{"formula": "Cu2HfSSe2", "sg": "C2/m", "case": "+2.4% uniaxial strain along [010]", "xc": "HSE06", "average volume per atom [Å³ per atom]": 21}
{"formula": "Pb4Sn2Se5Te", "sg": "P3m1", "xc": "OFR2", "remark": "doubtful: the gap is so narrow that the bands may be crossed or inverted", "calculated band gap Eg [eV]": 0.1}
{"formula": "CH6BF4N3", "sg": "R3m", "case": "at 2 GPa", "xc": "HSE06+D3", "calculated band gap Eg [eV]": 7.4, "measured": "CH6BF4N3 (R3m) at ambient pressure: optical gap 6.42 eV (UV transmission cut-off edge)"}
{"formula": "PdPtSi2", "sg": "P4mm", "case": "+0.5% uniaxial strain along [100]", "xc": "HSE06", "calculated band gap Eg [eV]": 0.0}